Be5ZnO6 (space group Cm) by DFT (PBE) => volume 7.8 Å³/atom
LaSe (space group Immm, no. 71) by DFT (PBE) => volume 28.4 Å³/atom [observed: LaSe (Fm-3m): volume = 27.60 Å³/atom (diffraction)]
rock-salt ZrC (space group Fm-3m, no. 225) by DFT (PBE) => volume 13.1 Å³/atom [observed: volume = 12.98 Å³/atom (298 K, diffraction)]
rhombohedral Bi2Se3 by DFT (LDA) => volume 27.9 Å³/atom [observed: volume = 28.38 Å³/atom (diffraction)]
3R-GaSe by PBEsol+D3(BJ) => volume 23.1 Å³/atom [observed: GaSe (P63/mmc): volume = 24.13 Å³/atom (diffraction)]
NbTaN2 (space group Amm2, no. 38) by DFT (PBE) => volume 10.9 Å³/atom
InAlP2 (space group P-4m2, no. 115) by GFN1-xTB (tight binding) => volume 23.8 Å³/atom
CdMgSe2 (space group P3m1, no. 156) by MACE-MPA-0 (machine-learned potential) => volume 28.7 Å³/atom